First-principles data

Compound  Symmetry  Case  Theory  Remark  Result  expt.
h-boron nitride  P6_3/mmc, No. 194  -3% biaxial strain in the (0001) plane  HSE06@PBE  -  calculated E_g^dir 5.100 eV  BN (hexagonal (layered), P63/mmc): smallest direct gap 6.42 eV (film, 300 K, photocurrent excitation spectroscopy)
tantalum pentoxide  Cmmm, No. 65  started as Cmmm  HSE06@PBE  -  calculated E_g^dir 4.560 eV  Ta2O5 (Amm2): band gap 4.0 eV (powder, diffuse reflectance)
LaSeTeTl  P-6m2, No. 187  -1.6% biaxial strain in the (0001) plane  PBE0  -  calculated E_g^dir 3.333 eV; ΔE vs. the undeformed cell 3.346 meV/atom; half-trace of the in-plane stress tensor (compression negative) -0.949 GPa  -
AlAs2Ga  P3m1, No. 156  -  r2SCAN0+SOC  -  calculated E_g^dir 2.436 eV  -
RbRhSe2  R-3m, No. 166  -  PBE0  -  calculated E_g^dir 2.562 eV  -
PtSe3TeZr  Pm, No. 6  -0.75% uniaxial strain along [001]  HSE06  doubtful  calculated E_g^dir 0.390 eV  -
Ba2Mg2As2O  I4/mmm  -  HSE06  -  calculated E_g^dir 1.072 eV  -
Sc2TaNbN4O2  Pm  -  HSE06  -  calculated E_g^dir 3.570 eV; hole effective mass (harmonic mean over directions) 1.057 m_e  -
Ba2BrGaO3  P4/nmm, No. 129  on the lattice of Ba2InO3Br  HSE06  -  calculated E_g^dir 2.908 eV  -
TiSn3S7Se  R3m  +2% uniaxial strain along [0001], other dimensions held  HSE06  -  calculated E_g^dir 1.443 eV; ΔE vs. the undeformed cell 2.471 meV/atom; σ (uniaxial, tension positive) 1.871 GPa  -
Li4CdP2  R-3m  -  PBEsol  -  calculated E_g^dir 1.417 eV  -
Mg4CdHgSn2Se8  Pm  -  r²SCAN  -  calculated E_g^dir 1.631 eV  -
RbAuS2O8  P-1  -  evGW0@PBEsol  -  calculated E_g^dir 5.288 eV  -
SSb2Te2  Cm, No. 8  at 3 GPa  r²SCAN  -  calculated E_g^dir 0.417 eV  -
As2Ca4ClI  R-3m, No. 166  -  PBEsol  -  calculated E_g^dir 1.590 eV  -
titanite-type CaGe2O5  C2/c, No. 15  -  r2SCAN0  -  calculated E_g^dir 5.743 eV  -